Crystal & Symmetry & System & Functional & Remark & Result & measured \\
\hline
Mo & Im-3m & started as Fmmm & revPBE & - & computed electronic band gap 0.00 eV & band gap = 0 eV (a metal, no gap) \\
Rb$_2$Fe$_2$Ge$_2$O$_7$ & Cm & - & PBE+U & - & formation energy from the elements -1.90 eV per atom & - \\
Ga$_2$TeSe & P$\bar{6}$m2 & - & PBE+D3(BJ) & without LO-TO splitting & maximum zone-center phonon frequency (no LO-TO splitting) 294 cm^-1 & - \\
SnSb2Te4 & I-4m2 & - & PET-OMat-S (machine-learned potential) & - & formation energy from the elements -0.09 eV per atom & SnSb2Te4 (R-3m): formation enthalpy = -143.6 kJ/mol (298 K, EMF measurements) \\
In$_2$PSb & R$\bar{3}$m & - & LAK & - & computed electronic band gap 0.00 eV & - \\
W$_2$TeO$_9$ & Cmmm & - & DFT (PBE) & - & crystallographic density D$_x$ 6.329 g/cm^3; average nearest-neighbor distance 1.912 Å; cell parameter a 5.407 Å; lattice constant b 16.21 Å; c lattice constant 3.826 Å; average Te-site bond length (6 nearest neighbors) 1.912 Å & - \\
MgCdZnS$_3$ & P3m1 & - & DFT (PBE) & - & ε$_s$ 8.8 & - \\
Ni$_2$Ge$_3$ & P$\bar{3}$m1 & - & DFT (PBE) & - & out-of-plane (c-axis) ρλ product 7.935 10⁻¹⁶ Ω m² & - \\
calcite-type indium borate & - & -1.5% isotropic strain within the (0001) plane & PET-MAD-S 1.6 (machine-learned potential) & - & strain energy 4.758 meV per atom; average in-plane normal stress (+ tensile, − compressive) -4.912 GPa & - \\
lithium oxide & Pn$\bar{3}$m & - & DFT (PBEsol) & - & average volume per atom 12.0 Å3/atom & Li2O (Fm-3m): volume = 8.19 Å³/atom (diffraction) \\
MgZn$_3$O$_4$ & Pmm2 & uniaxially strained by -1.6% along [100] & DFT (PBE) & - & electron band mass 0.20 m_0 & - \\
LuAlSn & Imma & - & DFT (PBE) & - & cell parameter a 5.419 Å; lattice constant b 6.253 Å; c lattice constant 8.027 Å; crystallographic density D$_x$ 7.830 g/cm^3; average nearest-neighbor distance 2.927 Å & - \\
PtAgCuAl & Pmmm & uniaxially strained by -1.6% along [010] & DFT (r2SCAN) & - & electronic DOS in a window of about ±0.2 eV centered on the Fermi energy 0.349 states/eV per atom; Fermi velocity averaged over the Fermi surface 7.682 10⁵ m/s; strain energy 0.519 meV per atom; uniaxial stress (+ tensile, − compressive) -0.538 GPa & - \\
InAl$_4$P$_3$As$_2$ & R3m & (0001)-plane biaxial strain: +2.4%, cell clamped out of plane & PET-OMat-S (machine-learned potential) & - & strain energy 13.68 meV per atom; average in-plane normal stress (+ tensile, − compressive) 3.773 GPa & - \\
TaMoS$_4$ & P$\bar{6}$m2 & - & DFT-LDA & - & B$_0$ 68 GPa & - \\
CuGa$_2$SiN$_4$ & P$\bar{6}$m2 & +2.25% isotropic strain within the (0001) plane & DFT (PBEsol) & - & ε$_{zz}$ (z normal to the (0001) plane) -1.582 % & - \\
TiMnO$_3$-I & - & - & DFT (PBE) & not the ground state & largest on-site spin moment 4.452 μB & ordered moment = 4.6 μB (for Mn, neutron diffraction) \\
MoNi$_2$Al & Fm$\bar{3}$m & - & DFT-LDA & - & B$_0$ 232 GPa & - \\
O3-nickel dioxide & - & (0001)-plane biaxial strain: +2.4%, cell clamped out of plane & PBE+D3(BJ) & - & average nearest-neighbor distance 1.900 Å; distance from oxygen to the closest atom in its first coordination shell 1.900 Å; distance from O to its farthest first-shell neighbor 1.900 Å & - \\
Ag2Ga & P-62m & +0.5% biaxial strain in the (0001) plane & DFT (PBE) & - & average volume per atom 17.4 Å3/atom & - \\
IrPdNi2Si4 & Pm & - & DFT (r2SCAN) & - & electronic DOS in a window of about ±0.2 eV centered on the Fermi energy 0.257 states/eV per atom & - \\
La$_2$ScAlO$_6$ & P2$_1$/c & - & DFT (PBEsol) & - & electron band mass 2.34 m_0 & - \\
GaAl2P3 & I-4m2 & +2% biaxial strain in the (100) plane & MACE-MPA-0 (machine-learned potential) & - & average volume per atom 21.3 Å3/atom & - \\
WNbS$_3$Te & P$\bar{6}$m2 & - & PBE+D3(BJ) & - & formation energy from the elements -0.83 eV per atom & - \\
TiNiSi & F-43m & -1.2% biaxial strain in the (110) plane & DFT (PBEsol) & - & computed lowest direct band-gap energy E$_{dir}$ 1.193 eV & - \\
KSr$_2$AsCl$_2$ & P$\bar{6}$m2 & - & PET-MAD-S 1.6 (machine-learned potential) & - & B$_0$ 26 GPa & - \\
RuCoNi2Al4 & Pmmm & - & PET-OMat-S (machine-learned potential) & - & average volume per atom 12.3 Å3/atom & - \\
PbCuHfO$_4$ & I4mm & keeping the BaCuHfO$_4$ lattice & DFT (PBEsol) & - & electronic DOS in a window of about ±0.2 eV centered on the Fermi energy 0.118 states/eV per atom & - \\
Mo$_2$VN$_3$ & Cmc2$_1$ & - & DFT (PBEsol) & - & computed electronic band gap 0.00 eV & - \\
RhAg$_3$Sn$_4$ & P2/m & - & DFT (PBE) & doubtful: it includes the strain energy of another functional's geometry & formation energy from the elements -0.06 eV per atom & - \\
IrRhPd$_2$ & C2/m & [001] axis strained by -3%, remaining dimensions unchanged & DFT-LDA & - & electronic DOS in a window of about ±0.2 eV centered on the Fermi energy 1.396 states/eV per atom; Fermi velocity averaged over the Fermi surface 3.532 10⁵ m/s & - \\
alpha-PbO2-type germanium dioxide & - & - & RPBE & - & computed lowest direct band-gap energy E$_{dir}$ 1.507 eV & GeO2 (rutile, P42/mnm): band gap = 4.68 eV (10 K, optical absorption) \\